Benchmark for Pb2BO3Br (P321)

Lattice constant a: experiment: 4.96 Å | calculated: DFT-r2SCAN 4.996 Å
Lattice constant c: experiment: 6.733 Å | calculated: DFT-r2SCAN 6.767 Å
Band gap: experiment: 3.33 eV (UV absorption edge) | calculated: DFT-PBEsol 3.25 eV; r2SCAN+rVV10 3.62 eV; mBEEF 3.81 eV; optB88-vdW 3.25 eV; DFT-PBE 3.33 eV; DD-r2SCANH 5.04 eV; DFT-HSE06 4.28 eV; LAK 3.72 eV; DFT-r2SCAN 3.70 eV; DFT (LDA) 3.16 eV; AM05 3.34 eV; vdW-DF3-opt2 3.22 eV; WC 3.22 eV; TPSS 3.53 eV